Compound, Symmetry, System, Theory, Remark, Theoretical smallest direct gap [eV], lab value
ordered WS₁.₅Se₀.₅, -, "nanosheet, +4% uniaxial strain along the shortest lattice vector", HSE, -, 2.052, -
HfZrO4, P-4m2, "+1.6% biaxial strain in the (001) plane, other dimensions held", GGA-PBEsol, -, 4.037, -
ordered AlAs₀.₅Sb₀.₅, P3m1, "uniaxial strain ∥ [0001]: +2%, transverse dimensions constant", PBE+D3(BJ), -, 0.321, -
Fe₂Si₃, P4̄c2, -, r²SCAN, -, 0.327, -
SnBiSbTe4, -, "sheet, -1.5% biaxial strain in its plane", GGA-PBE, -, 0.888, -
ordered Hf₀.₅Zr₀.₅SiO₄, I4̄, lattice fixed to that of HfZrGe₂O₈, GGA-PBEsol, -, 4.209, -
cesium hexafluoroniobate (CsNbF₆), R3̄, -0.5% [0001] uniaxial strain, GGA-PBEsol, -, 5.657, -
ReO3-type aluminum fluoride, -, "biaxial ε_∥ = -0.75%, (111) plane", GGA-PBEsol, -, 8.453, unstrained AlF3 (R-3c): band gap = 11.0 eV (approximate value)
cubic potassium antimonide, -, at 1.5 GPa, HSEsol, -, 1.876, "K3Sb (cubic, Fm-3m): band gap = 1.4 eV (p-type)"
GaAl3N4, P-43m, -, HSE, -, 4.604, "Al0.75Ga0.25N (alloy, wurtzite, P63mc): band gap = 5.25 eV (film, 300 K, deep-UV photoluminescence)"
ordered W₀.₅Mo₀.₅S₁.₅Te₀.₅, P3m1, "biaxial ε_∥ = -3%, (0001) plane", HSE, -, 1.485, -
zinc-blende gallium arsenide, F4̄3m, "biaxial ε_∥ = -1%, (001) plane", AM05, doubtful: the gap is so narrow that the bands may be crossed or inverted, 0.113, "unstrained GaAs (sphalerite, F-43m): band gap = 1.43 eV (at Γ)"